ZnGeN2 (space group P-6m2), on the lattice of ZnSiN2 | r2SCAN+rVV10 | density of states within about 0.2 eV of the Fermi energy 0.345 states/eV per atom | mean Fermi velocity ⟨vF⟩ 3.318 10⁵ m/s
Bi2Te (space group P4/nmm, No. 129), under 1.5 GPa pressure | LDA | density of states within about 0.2 eV of the Fermi energy 0.578 states/eV per atom
PdRu3Si4 (space group Amm2), on the lattice of PdNi3Si4 | PBEsol | density of states within about 0.2 eV of the Fermi energy 0.658 states/eV per atom
W2Mo (space group P-3m1), +3% biaxial strain in the (0001) plane, other dimensions held | PBEsol | density of states within about 0.2 eV of the Fermi energy 0.518 states/eV per atom | mean Fermi velocity ⟨vF⟩ 7.324 10⁵ m/s | strain-induced change in total energy 57.62 meV per atom | average in-plane normal stress (+ tensile, − compressive) 18.61 GPa
SnC6 (space group P6/mmm, No. 191) | PBEsol (remark: doubtful: it relaxed to a cell whose proportions differ from the given one's by over 8%) | density of states within about 0.2 eV of the Fermi energy 0.247 states/eV per atom
Al2CdCGe (space group P3m1, No. 156), cell parameters taken from ZnAl2CGe | PBEsol | density of states within about 0.2 eV of the Fermi energy 0.472 states/eV per atom
VHf2CN2 (space group Imm2, No. 44), -3% (010) biaxial strain | PBEsol (remark: not the ground state; doubtful) | density of states within about 0.2 eV of the Fermi energy 0.470 states/eV per atom | strain-induced change in total energy 42.75 meV per atom | average in-plane normal stress (+ tensile, − compressive) -22.76 GPa
DyBi2O4F (space group P4/mmm) | PBEsol (remark: doubtful) | density of states within about 0.2 eV of the Fermi energy 1.838 states/eV per atom
cobalt (space group Fm-3m, No. 225) | WC | density of states within about 0.2 eV of the Fermi energy 1.119 states/eV per atom | mean Fermi velocity ⟨vF⟩ 3.886 10⁵ m/s | spin polarization ratio near the Fermi energy -73.26 % | largest atomic spin magnetic moment 1.730 μB; vs observed: Co (cubic close-packed (fcc), nanocrystalline, Fm-3m): ordered moment = 1.8 μB (film, 21.6 nm, for Co, 300 K, SQUID magnetometry)
rock-salt GeC (space group Fm-3m), -1.5% biaxial strain in the (001) plane | PBEsol | density of states within about 0.2 eV of the Fermi energy 0.410 states/eV per atom | mean Fermi velocity ⟨vF⟩ 6.827 10⁵ m/s | strain-induced change in total energy 4.708 meV per atom | average in-plane normal stress (+ tensile, − compressive) -4.811 GPa
NbW2CN2 (space group P-6m2) | LDA (VWN) | density of states within about 0.2 eV of the Fermi energy 0.286 states/eV per atom
SnSi3Ge4 (space group Cm, No. 8), (100) plane strained biaxially by +1.5%, remaining dimensions unchanged | GFN1-xTB (tight binding) | density of states within about 0.2 eV of the Fermi energy 0.062 states/eV per atom
gold diantimonide (space group Fm-3m, No. 225) | LDA (VWN)+SOC (remark: doubtful) | density of states within about 0.2 eV of the Fermi energy 0.314 states/eV per atom | mean Fermi velocity ⟨vF⟩ 10.97 10⁵ m/s
InCd3 (space group Pm-3m, No. 221), cell parameters taken from Ag3In | PBE | density of states within about 0.2 eV of the Fermi energy 0.288 states/eV per atom | mean Fermi velocity ⟨vF⟩ 14.39 10⁵ m/s | polycrystalline shear modulus in the Voigt-Reuss-Hill approximation 22.03 GPa | Young's modulus E in the Hill approximation 62.47 GPa | elastic constant C11 179.9 GPa | elastic constant C12 100.7 GPa
SbBN2 (space group P-6m2, No. 187), cell parameters taken from AlBN2 | PW91 | density of states within about 0.2 eV of the Fermi energy 0.384 states/eV per atom
Ni3Fe2Mn (space group P4/mmm, No. 123), +1% (001) biaxial strain | PBE | density of states within about 0.2 eV of the Fermi energy 0.903 states/eV per atom | spin polarization ratio near the Fermi energy -21.95 % | largest atomic spin magnetic moment 3.031 μB
Zr2Rh (space group I4/mcm), -1.5% biaxial strain in the (001) plane | PBEsol+SOC | density of states within about 0.2 eV of the Fermi energy 1.270 states/eV per atom
rock salt cadmium telluride (space group Fm-3m, No. 225) | r2SCAN | density of states within about 0.2 eV of the Fermi energy 0.341 states/eV per atom | mean Fermi velocity ⟨vF⟩ 5.220 10⁵ m/s
Hf5Al2C3 (space group R-3m) | r2SCAN | density of states within about 0.2 eV of the Fermi energy 0.254 states/eV per atom
ReMoO6 (space group P4/mmm), +2.4% biaxial strain in the (001) plane, other dimensions held | PBE | density of states within about 0.2 eV of the Fermi energy 0.169 states/eV per atom | strain-induced change in total energy 28.60 meV per atom | average in-plane normal stress (+ tensile, − compressive) 13.04 GPa
NbRuSr2O6 (space group P4/mmm, No. 123), +1% [001] uniaxial strain | PBE | density of states within about 0.2 eV of the Fermi energy 0.301 states/eV per atom | spin polarization ratio near the Fermi energy -6.58 % | largest atomic spin magnetic moment 0.460 μB
CdMg2Cu3Sb4 (space group P-42m, No. 111) | RPBE | density of states within about 0.2 eV of the Fermi energy 0.467 states/eV per atom
CoRuMoNb (space group Pmmm, No. 47) | PBEsol | density of states within about 0.2 eV of the Fermi energy 1.082 states/eV per atom | mean Fermi velocity ⟨vF⟩ 4.441 10⁵ m/s | polycrystalline shear modulus in the Voigt-Reuss-Hill approximation 82.87 GPa | Young's modulus E in the Hill approximation 225.0 GPa | Poisson's ratio (Hill) 0.358 | polycrystalline longitudinal sound velocity 6.003 km/s
ZnCdEuP2 (space group P3m1, No. 156), (11-20) plane strained biaxially by +3%, remaining dimensions unchanged | PW91 (remark: doubtful) | density of states within about 0.2 eV of the Fermi energy 0.281 states/eV per atom | spin polarization ratio near the Fermi energy 85.34 %